{"formula": "WMoSeTe3", "sg": "C2/m", "case": "sheet, 2 layers", "xc": "HSE06@PBE", "electron affinity [eV]": 3.30}
{"formula": "anatase-type O₂Zr (001)", "case": "10.7 Å film", "xc": "HSE06@PBE", "calculated VBM–CBM gap [eV]": 5.15, "expt.": "O2Zr (phase not stated): band gap = 5.8 eV (gate oxide)"}
{"formula": "W (111)", "case": "14.6 Å film", "xc": "GGA-PBE", "remark": "doubtful: it includes the strain energy of another functional's geometry", "γ_surf [J m⁻²]": 3.63, "expt.": "W (Im-3m): mean surface energy = 2.9 J/m² (crystal-vapour)"}
{"formula": "β-Nb2N", "sg": "P-31m", "xc": "PET-MAD-S 1.6 (machine-learned potential)", "heat of formation [eV per atom]": -1.05, "expt.": "formation enthalpy = -255.6 kJ/mol, or -0.8832 eV/atom (298.15 K, combustion bomb calorimetry)"}
{"formula": "GeSi2", "sg": "P3m1", "case": "(11-20) surface, 3.9 Å film, hydrogen-capped", "xc": "GGA-PBEsol", "calculated smallest direct gap [eV]": 2.054}
{"formula": "CdGeO₈Sn₂Zn₂", "sg": "C2/m", "xc": "SevenNet-0 (machine-learned potential)", "isotropic shear modulus μ (Hill approximation) [GPa]": 39.24, "VRH Young's modulus [GPa]": 106.0, "maximum zone-centre phonon frequency ω_max of the modelled cell [cm^-1]": 556.0}
{"formula": "arsenopyrite (AsFeS)", "xc": "GGA-PBE", "remark": "doubtful: it includes the strain energy of another functional's geometry", "heat of formation [eV per atom]": -0.44}
{"formula": "CNNb₂ (112̄0)", "sg": "P3m1", "case": "4.9 Å film", "xc": "GGA-PBE", "N(E) within ~0.2 eV of EF [states/eV per atom]": 0.359}
{"formula": "CoSSb", "sg": "P2₁3", "case": "neutral S-on-Co antisite defect (S_Co), 24-atom cell, from the pure elements", "xc": "SevenNet-0 (machine-learned potential)", "E_form [eV]": 1.01}
{"formula": "CdS₃Se₃Zn₅", "sg": "P3m1", "xc": "MACE-MPA-0 (machine-learned potential)", "single-crystal elastic constant C44 [GPa]": 19.17, "isotropic Poisson ratio (VRH)": 0.314}
{"formula": "GeSnTe₂ (110)", "sg": "P4/mmm", "case": "15.3 Å film", "xc": "WC", "γ_surf [J m⁻²]": 0.28}
{"formula": "Sc₄Se₃Te₃", "case": "neutral Se-on-Te antisite defect (Se_Te) (3-fold site) in a sheet, 20-atom cell", "xc": "GGA-PBE", "separation of the outermost nuclei along the surface normal [Å]": 6.798, "average outward relaxation of the first-neighbor shell around the defect [Å]": -0.049, "maximum atomic displacement in the host lattice [Å]": 0.060}